Calculated properties

Within r²SCAN+rVV10, Ba3As2Se6 [R3c] is found to have a calculated density of 5.04 g/cc, an energy relative to competing phases of 28 meV/atom and a cohesive energy E_c of 4.04 eV atom⁻¹.

Within HSE06 with spin-orbit coupling where it matters, over all directions, Ca₇MgCd₂O₁₀ [Cm] (carriers: electrons) is found to have a CBM effective mass of 0.41 m_e.

Within r²SCAN0, Ba₇Ca₁₆HgBr₄₈ [P31m] (no spin) is found to have a formation energy per atom of -2.37 eV atom⁻¹.

Within vdW-DF3-opt2, BaSbTe2F [P21/m] is found to have a calculated density of 5.73 g/cc.

PbV₂O₇ [R3̄c] was studied in r²SCAN+U, where its incompressibility equals 28 GPa.

Within PBEsol, at the ground state's structure, SrCaSiO₄ (calcium strontium orthosilicate) [P2₁/c] (site: Sr) is found to have an estimated depth of the Ce³⁺ 5d level below the conduction band edge of 0.84 eV.

Within r²SCAN+rVV10, the (0 1 0) facet of NbTe₂Se₂ [C2/c] is found to have a γ_surf of 0.25 J m⁻².

Within DFT (r2SCAN), Ba₄As₂Se [Pnma] is found to have a total magnetic moment per atom of 0.00 μ_B/atom.

BiTa6O10(AsO4)5 [P1] was studied in r²SCAN+rVV10, where its theoretical energy gap equals 2.03 eV.

Within DFT (r2SCAN), apatite-type Sr₅CuV₃O₁₃ [P6₃/m] is found to have a formation energy per atom of -2.97 eV atom⁻¹.

MoBe₂ [Fd3̄m] was studied in DFT (PBEsol), where its modulus of rigidity equals 165 GPa and its modulus of elasticity equals 392 GPa.

Within DFT (r2SCAN), Ca₂ZnGa [Pmc2₁] is found to have a mean atomic volume of 26.3 Å³/atom.

The (1 1 2) facet of V₃B₄ [Immm] was studied in DFT (r2SCAN), where its r²SCAN ΔE_ads(H) equals -0.72 eV, its E_ads of OH (r2SCAN) equals -0.94 eV and its E_ads(H) − E_ads(OH) (r²SCAN) equals 0.21 eV.

Within DFT (r2SCAN), the (001) surface of PaV2Si2C [P4/mmm] is found to have a γ_surf of 2.08 J m⁻².

Within DFT (r2SCAN), Sr3BiCuTi3O12 [R3c] is found to have a mean atomic volume of 12.0 Å³/atom.

Within DFT (r2SCAN), the (112) surface of Ti3Ge [I4/mmm] is found to have a γ_surf of 1.76 J m⁻².

Within DFT (r2SCAN), NbGeB [Cmcm] is found to have a mean atomic volume of 12.6 Å³/atom.

Within DFT (r2SCAN), Ti3Au4C2 [P63/mmc] is found to have a formation energy per atom of -0.57 eV atom⁻¹.

Within DFT (r2SCAN), the neutral oxygen vacancy in Cd₂HfSiO₆ [P2₁/c] (O-rich) is found to have an E_f of 5.32 eV.

Cu₃PSe₃S [Cm] was studied in an optimally tuned hybrid (PBE-based), where its tuned fraction of short-range exact exchange equals 25.2 % and its spread of the Wannier function used for tuning equals 3.15 Å².

ScNbC₂ [R3̄m] was studied in r²SCAN+rVV10, where its calculated density equals 5.74 g/cc, its energy relative to competing phases equals -42 meV/atom, its cohesive energy E_c equals 7.38 eV atom⁻¹ and its density of states at the Fermi energy equals 0.13 per eV per atom.

Ti₅Cu₄ [I4/mmm] was studied in DFT (r2SCAN), where its modulus of rigidity equals 61 GPa and its modulus of elasticity equals 159 GPa.

Cu2ZnSiSe2S2 [C2] was studied in hybrid DFT (HSE06), where its theoretical smallest direct gap equals 2.06 eV.

Y₃Si₂ [R3̄] (compare: mixture) was studied in RPBE, where its volume V from the Hammer–Hansen–Nørskov functional (RPBE) equals 25.58 Å³/atom and its ΔE_f (RPBE) equals -0.684 eV atom⁻¹.

AlZr₃Ge₂Te₃ [Pmmn] was studied in r²SCAN+rVV10, where its theoretical energy gap equals 0.00 eV.

Zr2TlB3 [P-3m1] was studied in DFT (r2SCAN), where its total magnetic moment per atom equals 0.06 μ_B/atom.

EuMg₃(BF₄)₈ [C2/m] was studied in r²SCAN+rVV10 (remark: the magnetic order is undecided), where its maximum local moment m_max equals 6.75 Bohr magnetons, its spontaneous magnetization equals 0.17 T and its lowest energy among non-FM spin configurations, referenced to FM equals 0.0 meV per magnetic atom.

Within DFT (r2SCAN), the (213̄4) facet of Ti₇WRu₆ [R3̄] is found to have a γ_surf of 2.99 J m⁻².

Within HSEsol, BeIn₁₅As₁₅Se [Cm] is found to have an energy relative to competing phases of 29 meV/atom.

The (1 0 0) facet of CuMg₂₃Cd₇GaO₃₂ [P1] was studied in DFT (r2SCAN), where its γ_surf equals 1.28 J m⁻².

CuTcO4 [P-43m] was studied in r²SCAN+U+rVV10, where its calculated density equals 4.81 g/cc and its energy relative to competing phases equals 21 meV/atom.

As measured, Rb2WO4 (C2/m) has a volume of 20.38 Å³/atom (diffraction). Within DFT (r2SCAN), Rb2WO4 [C2/m] is found to have a mean atomic volume of 20.4 Å³/atom.